DFT results

GGA-PBEsol predicts that Mn₄V₃TiB₄ [Amm2] has a net spin moment of 0.11 μB/atom. GGA-PBE gives Cu₃AgCo [Imm2] a net spin moment of 0.35 μB/atom. DFT-LDA gives Fe₄SeTe₃ [Fmm2] a net spin moment of 0.92 μB/atom. PW91+U predicts that a (010)-oriented ZnMnCdTe₃ surface [Imm2] (8.8 Å thin film) has a net spin moment of 0.83 μB/atom. GGA-PBEsol predicts that a (112̄0)-oriented CuCo surface [P6̄m2] (7.4 Å thin film) has a net spin moment of 0.84 μB/atom. DFT-LDA gives a (101̄0)-oriented NiAs-type chromium antimonide surface [P6₃/mmc] (13.9 Å thin film) (remark: doubtful: a reported test of magnetic order or of stability may not show what is said of it) a net spin moment of 1.42 μB/atom. DFT-LDA gives a (110)-oriented cobalt surface [Fm3̄m] (7.5 Å thin film) a net spin moment of 1.68 μB/atom. DFT-LDA gives B1 iron(II) oxide a net spin moment of 2.00 μB/atom. PBEsol+U predicts that a 2D sheet of chromium(III) oxychloride [Pmmn] (2-layer slab) has a net spin moment of 1.00 μB/atom. GGA-PBEsol predicts that the (111) surface of L12 Pd3Fe [Pm-3m] (6.6 Å film) has a net spin moment of 1.04 μB/atom. GGA-PBE predicts that α-sodium ferrite (remark: not the ground state) has a net spin moment of 1.24 μB/atom. When NaFeO2 (R-3m) is measured, the saturation moment per atom is 1.25 μB (in a saturating field, pulsed-field magnetization to 25 T). GGA-PBE predicts that Co₃Mn₃AsP₂ [P6̄2m] has a net spin moment of 1.03 μB/atom. GGA-PBEsol gives a (010)-oriented FeCo surface [Cmmm] (16.0 Å thin film) a net spin moment of 2.19 μB/atom. HSEsol predicts that a sheet of H2CrO2 [Cmc21] (2 layers) (remark: not the ground state) has a net spin moment of 0.80 μB/atom. DFT-LDA gives the (100) surface of Fe3Co [Pmma] (7.9 Å film) a net spin moment of 2.36 μB/atom. GGA-PBEsol predicts that NiFeMn [I4mm] (remark: doubtful) has a net spin moment of 0.16 μB/atom. GGA-PBEsol gives ZnCuMgO₃ [P3m1] a net spin moment of 0.07 μB/atom. LDA+U gives CrGaS2Br2 [Pmm2] a net spin moment of 0.50 μB/atom. optB88-vdW gives Co₃Al [Pm3̄m] a net spin moment of 0.94 μB/atom. r2SCAN+rVV10 predicts that Re₂W₂S₄Te₃Se [Pm] has a net spin moment of 0.04 μB/atom. r²SCAN predicts that a (001)-oriented Fe₄B₃ surface [C2/c] (11.2 Å thin film) has a net spin moment of 1.21 μB/atom. GGA-PBEsol gives a (100) film of RhCo (about 8 Å thick ({0001} on the underlying hexagonal axes), with Al for the outermost Co) a net spin moment of 0.55 μB/atom. GGA-PBEsol gives a thin (101)-oriented layer of FeMn (roughly 8 Å in thickness, a {111} face of the cubic parent, outermost manganese substituted with cobalt) (remark: doubtful: the cells may be in different spin or electronic states, so their differences needn't come from the stated change) a net spin moment of 0.74 μB/atom. GGA-PBEsol gives a (110)-oriented AgNi surface [Pm3̄m] (17.0 Å thin film) a net spin moment of 0.14 μB/atom.